DFT results

compound	symmetry	experiment	method	volume [Å³/atom]
BaSrGa2F10	C2	-	hybrid DFT (HSE06)	17
V₅Cu	P2/m	-	hybrid DFT (HSE06)	13
Fe₅B₂Ge	I4/mcm	-	DFT (PBEsol)	10
MoPt₂	Immm	volume = 15.06 Å³/atom (diffraction)	DFT (r2SCAN)	15